Ba2Nb3O10Rb (space group Amm2, no. 38)
functional: r2SCAN, harmonic
r2SCAN frequency of the lowest optical mode at Γ (negative values denote imaginary frequencies): -152 1/cm
highest optical phonon frequency at the Gamma point calculated with r2SCAN without LO/TO splitting: 891 1/cm
lowest r2SCAN phonon frequency at zone-boundary points q = G/2 (negative if imaginary): -150 1/cm
max. imag. phonon freq. (r2SCAN, listed as negative, 0 if none): -152 1/cm
highest lattice vibrational frequency from the r2SCAN meta-GGA: 917 1/cm

Cl6CuInRb2 (space group Fm-3m, no. 225)
functional: r2SCAN+rVV10, harmonic
r2SCAN frequency of the lowest optical mode at Γ (negative values denote imaginary frequencies): 7 1/cm
highest optical phonon frequency at the Gamma point calculated with r2SCAN without LO/TO splitting: 289 1/cm
lowest r2SCAN phonon frequency at zone-boundary points q = G/2 (negative if imaginary): 14 1/cm
max. imag. phonon freq. (r2SCAN, listed as negative, 0 if none): 0 1/cm
highest lattice vibrational frequency from the r2SCAN meta-GGA: 304 1/cm
⟨ω_ph⟩ (r2SCAN): 119 1/cm

AgBiBr2Se (space group Cmcm, no. 63)
functional: r2SCAN+rVV10, harmonic
r2SCAN frequency of the lowest optical mode at Γ (negative values denote imaginary frequencies): -19 1/cm
highest optical phonon frequency at the Gamma point calculated with r2SCAN without LO/TO splitting: 220 1/cm
lowest r2SCAN phonon frequency at zone-boundary points q = G/2 (negative if imaginary): -5 1/cm
max. imag. phonon freq. (r2SCAN, listed as negative, 0 if none): -19 1/cm
highest lattice vibrational frequency from the r2SCAN meta-GGA: 220 1/cm

As2O3 (space group Fdd2, no. 43)
functional: r2SCAN+rVV10, harmonic
r2SCAN frequency of the lowest optical mode at Γ (negative values denote imaginary frequencies): 19 1/cm
highest optical phonon frequency at the Gamma point calculated with r2SCAN without LO/TO splitting: 832 1/cm
lowest r2SCAN phonon frequency at zone-boundary points q = G/2 (negative if imaginary): 11 1/cm
max. imag. phonon freq. (r2SCAN, listed as negative, 0 if none): 0 1/cm
highest lattice vibrational frequency from the r2SCAN meta-GGA: 836 1/cm
⟨ω_ph⟩ (r2SCAN): 358 1/cm
measured: As2O3 (P21/c): highest zone-centre phonon 814 cm⁻¹ (Raman)

AlLiP2S6 (space group P312, no. 149), element: Li
functional: r2SCAN+rVV10, harmonic
r2SCAN frequency of the lowest optical mode at Γ (negative values denote imaginary frequencies): 105 1/cm
highest optical phonon frequency at the Gamma point calculated with r2SCAN without LO/TO splitting: 578 1/cm
lowest r2SCAN phonon frequency at zone-boundary points q = G/2 (negative if imaginary): 43 1/cm
max. imag. phonon freq. (r2SCAN, listed as negative, 0 if none): 0 1/cm
highest lattice vibrational frequency from the r2SCAN meta-GGA: 614 1/cm
⟨ω_ph⟩ (r2SCAN): 282 1/cm

PaRbSe3 (space group P6_3/mmc, no. 194), element: Rb
functional: r2SCAN+rVV10, harmonic
r2SCAN frequency of the lowest optical mode at Γ (negative values denote imaginary frequencies): -1 1/cm
highest optical phonon frequency at the Gamma point calculated with r2SCAN without LO/TO splitting: 241 1/cm
lowest r2SCAN phonon frequency at zone-boundary points q = G/2 (negative if imaginary): -14 1/cm
max. imag. phonon freq. (r2SCAN, listed as negative, 0 if none): -14 1/cm
highest lattice vibrational frequency from the r2SCAN meta-GGA: 241 1/cm

Ba2ThTiO6 (space group Fm-3m)
functional: r2SCAN, harmonic
r2SCAN frequency of the lowest optical mode at Γ (negative values denote imaginary frequencies): -93 1/cm
highest optical phonon frequency at the Gamma point calculated with r2SCAN without LO/TO splitting: 778 1/cm
lowest r2SCAN phonon frequency at zone-boundary points q = G/2 (negative if imaginary): -49 1/cm
max. imag. phonon freq. (r2SCAN, listed as negative, 0 if none): -93 1/cm
highest lattice vibrational frequency from the r2SCAN meta-GGA: 778 1/cm
octahedral rotation mode frequency (r2SCAN, negative means imaginary): -93 1/cm

calcite-type AlBO3
functional: r2SCAN, harmonic
r2SCAN frequency of the lowest optical mode at Γ (negative values denote imaginary frequencies): 322 1/cm
highest optical phonon frequency at the Gamma point calculated with r2SCAN without LO/TO splitting: 1266 1/cm
lowest r2SCAN phonon frequency at zone-boundary points q = G/2 (negative if imaginary): 201 1/cm
max. imag. phonon freq. (r2SCAN, listed as negative, 0 if none): 0 1/cm
highest lattice vibrational frequency from the r2SCAN meta-GGA: 1452 1/cm
⟨ω_ph⟩ (r2SCAN): 616 1/cm

Tm(OH)3 (space group Cc)
functional: r2SCAN, harmonic
r2SCAN frequency of the lowest optical mode at Γ (negative values denote imaginary frequencies): -137 1/cm
highest optical phonon frequency at the Gamma point calculated with r2SCAN without LO/TO splitting: 3742 1/cm
lowest r2SCAN phonon frequency at zone-boundary points q = G/2 (negative if imaginary): -148 1/cm
max. imag. phonon freq. (r2SCAN, listed as negative, 0 if none): -148 1/cm
highest lattice vibrational frequency from the r2SCAN meta-GGA: 3748 1/cm

AuCu3-type In3Sc (space group Pm-3m, no. 221)
functional: r2SCAN, harmonic
r2SCAN frequency of the lowest optical mode at Γ (negative values denote imaginary frequencies): 89 1/cm
highest optical phonon frequency at the Gamma point calculated with r2SCAN without LO/TO splitting: 191 1/cm
lowest r2SCAN phonon frequency at zone-boundary points q = G/2 (negative if imaginary): 55 1/cm
max. imag. phonon freq. (r2SCAN, listed as negative, 0 if none): 0 1/cm
highest lattice vibrational frequency from the r2SCAN meta-GGA: 197 1/cm
⟨ω_ph⟩ (r2SCAN): 112 1/cm

Br2Cs2I5Tl3 (space group P4/mmm, no. 123)
functional: r2SCAN+rVV10, harmonic
r2SCAN frequency of the lowest optical mode at Γ (negative values denote imaginary frequencies): 8 1/cm
highest optical phonon frequency at the Gamma point calculated with r2SCAN without LO/TO splitting: 173 1/cm
lowest r2SCAN phonon frequency at zone-boundary points q = G/2 (negative if imaginary): 4 1/cm
max. imag. phonon freq. (r2SCAN, listed as negative, 0 if none): 0 1/cm
highest lattice vibrational frequency from the r2SCAN meta-GGA: 173 1/cm
⟨ω_ph⟩ (r2SCAN): 57 1/cm

Ca2F6Pb (space group P-6, no. 174)
functional: r2SCAN, harmonic
r2SCAN frequency of the lowest optical mode at Γ (negative values denote imaginary frequencies): 42 1/cm
highest optical phonon frequency at the Gamma point calculated with r2SCAN without LO/TO splitting: 409 1/cm
lowest r2SCAN phonon frequency at zone-boundary points q = G/2 (negative if imaginary): 30 1/cm
max. imag. phonon freq. (r2SCAN, listed as negative, 0 if none): 0 1/cm
highest lattice vibrational frequency from the r2SCAN meta-GGA: 448 1/cm
⟨ω_ph⟩ (r2SCAN): 219 1/cm

AsKZn (space group P-6m2, no. 187), element: K
functional: r2SCAN, harmonic
r2SCAN frequency of the lowest optical mode at Γ (negative values denote imaginary frequencies): 96 1/cm
highest optical phonon frequency at the Gamma point calculated with r2SCAN without LO/TO splitting: 243 1/cm
lowest r2SCAN phonon frequency at zone-boundary points q = G/2 (negative if imaginary): 44 1/cm
max. imag. phonon freq. (r2SCAN, listed as negative, 0 if none): 0 1/cm
highest lattice vibrational frequency from the r2SCAN meta-GGA: 269 1/cm
⟨ω_ph⟩ (r2SCAN): 134 1/cm

CuLuSi (space group P-6m2, no. 187), at: A
functional: r2SCAN, harmonic
r2SCAN frequency of the lowest optical mode at Γ (negative values denote imaginary frequencies): 127 1/cm
highest optical phonon frequency at the Gamma point calculated with r2SCAN without LO/TO splitting: 354 1/cm
lowest r2SCAN phonon frequency at zone-boundary points q = G/2 (negative if imaginary): 50 1/cm
max. imag. phonon freq. (r2SCAN, listed as negative, 0 if none): 0 1/cm
highest lattice vibrational frequency from the r2SCAN meta-GGA: 371 1/cm
⟨ω_ph⟩ (r2SCAN): 178 1/cm

F6LiScSr (space group P-31c, no. 163)
functional: r2SCAN, harmonic
r2SCAN frequency of the lowest optical mode at Γ (negative values denote imaginary frequencies): 82 1/cm
highest optical phonon frequency at the Gamma point calculated with r2SCAN without LO/TO splitting: 606 1/cm
lowest r2SCAN phonon frequency at zone-boundary points q = G/2 (negative if imaginary): 16 1/cm
max. imag. phonon freq. (r2SCAN, listed as negative, 0 if none): 0 1/cm
highest lattice vibrational frequency from the r2SCAN meta-GGA: 609 1/cm
⟨ω_ph⟩ (r2SCAN): 264 1/cm

zavaritskite (BiFO) (space group P4/nmm, no. 129)
functional: r2SCAN+rVV10, harmonic
r2SCAN frequency of the lowest optical mode at Γ (negative values denote imaginary frequencies): 45 1/cm
highest optical phonon frequency at the Gamma point calculated with r2SCAN without LO/TO splitting: 541 1/cm
lowest r2SCAN phonon frequency at zone-boundary points q = G/2 (negative if imaginary): -34 1/cm
max. imag. phonon freq. (r2SCAN, listed as negative, 0 if none): -34 1/cm
highest lattice vibrational frequency from the r2SCAN meta-GGA: 591 1/cm

1T-Sc2CCl2 (space group P-3m1)
functional: r2SCAN+rVV10, harmonic
r2SCAN frequency of the lowest optical mode at Γ (negative values denote imaginary frequencies): 129 1/cm
highest optical phonon frequency at the Gamma point calculated with r2SCAN without LO/TO splitting: 607 1/cm
lowest r2SCAN phonon frequency at zone-boundary points q = G/2 (negative if imaginary): 21 1/cm
max. imag. phonon freq. (r2SCAN, listed as negative, 0 if none): 0 1/cm
highest lattice vibrational frequency from the r2SCAN meta-GGA: 641 1/cm
⟨ω_ph⟩ (r2SCAN): 280 1/cm

Pd3Sb (space group Cmcm, no. 63)
functional: r2SCAN, harmonic
r2SCAN frequency of the lowest optical mode at Γ (negative values denote imaginary frequencies): 44 1/cm
highest optical phonon frequency at the Gamma point calculated with r2SCAN without LO/TO splitting: 215 1/cm
lowest r2SCAN phonon frequency at zone-boundary points q = G/2 (negative if imaginary): -31 1/cm
max. imag. phonon freq. (r2SCAN, listed as negative, 0 if none): -31 1/cm
highest lattice vibrational frequency from the r2SCAN meta-GGA: 215 1/cm

BaH8Ru (space group I-4m2, no. 119)
functional: r2SCAN, harmonic
r2SCAN frequency of the lowest optical mode at Γ (negative values denote imaginary frequencies): 79 1/cm
highest optical phonon frequency at the Gamma point calculated with r2SCAN without LO/TO splitting: 2065 1/cm
lowest r2SCAN phonon frequency at zone-boundary points q = G/2 (negative if imaginary): -21 1/cm
max. imag. phonon freq. (r2SCAN, listed as negative, 0 if none): -21 1/cm
highest lattice vibrational frequency from the r2SCAN meta-GGA: 2070 1/cm

HfNa2O3 (space group Immm, no. 71)
functional: r2SCAN, harmonic
r2SCAN frequency of the lowest optical mode at Γ (negative values denote imaginary frequencies): 77 1/cm
highest optical phonon frequency at the Gamma point calculated with r2SCAN without LO/TO splitting: 582 1/cm
lowest r2SCAN phonon frequency at zone-boundary points q = G/2 (negative if imaginary): 24 1/cm
max. imag. phonon freq. (r2SCAN, listed as negative, 0 if none): 0 1/cm
highest lattice vibrational frequency from the r2SCAN meta-GGA: 663 1/cm
⟨ω_ph⟩ (r2SCAN): 317 1/cm

Ga2La2O7Sr (space group I4/mmm, no. 139)
functional: r2SCAN, harmonic
r2SCAN frequency of the lowest optical mode at Γ (negative values denote imaginary frequencies): 79 1/cm
highest optical phonon frequency at the Gamma point calculated with r2SCAN without LO/TO splitting: 714 1/cm
lowest r2SCAN phonon frequency at zone-boundary points q = G/2 (negative if imaginary): -49 1/cm
max. imag. phonon freq. (r2SCAN, listed as negative, 0 if none): -49 1/cm
highest lattice vibrational frequency from the r2SCAN meta-GGA: 769 1/cm

Ba3Hf2O7 (space group I4/mmm)
functional: r2SCAN, harmonic
r2SCAN frequency of the lowest optical mode at Γ (negative values denote imaginary frequencies): 64 1/cm
highest optical phonon frequency at the Gamma point calculated with r2SCAN without LO/TO splitting: 673 1/cm
lowest r2SCAN phonon frequency at zone-boundary points q = G/2 (negative if imaginary): 33 1/cm
max. imag. phonon freq. (r2SCAN, listed as negative, 0 if none): 0 1/cm
highest lattice vibrational frequency from the r2SCAN meta-GGA: 798 1/cm
⟨ω_ph⟩ (r2SCAN): 264 1/cm

BaPa2O6 (space group P63/mmc)
functional: r2SCAN, harmonic
r2SCAN frequency of the lowest optical mode at Γ (negative values denote imaginary frequencies): 37 1/cm
highest optical phonon frequency at the Gamma point calculated with r2SCAN without LO/TO splitting: 733 1/cm
lowest r2SCAN phonon frequency at zone-boundary points q = G/2 (negative if imaginary): 23 1/cm
max. imag. phonon freq. (r2SCAN, listed as negative, 0 if none): 0 1/cm
highest lattice vibrational frequency from the r2SCAN meta-GGA: 733 1/cm
⟨ω_ph⟩ (r2SCAN): 300 1/cm

I2RbTl (space group I4_1/amd, no. 141), element: Tl
functional: r2SCAN, harmonic
r2SCAN frequency of the lowest optical mode at Γ (negative values denote imaginary frequencies): 19 1/cm
highest optical phonon frequency at the Gamma point calculated with r2SCAN without LO/TO splitting: 92 1/cm
lowest r2SCAN phonon frequency at zone-boundary points q = G/2 (negative if imaginary): 14 1/cm
max. imag. phonon freq. (r2SCAN, listed as negative, 0 if none): 0 1/cm
highest lattice vibrational frequency from the r2SCAN meta-GGA: 103 1/cm
⟨ω_ph⟩ (r2SCAN): 51 1/cm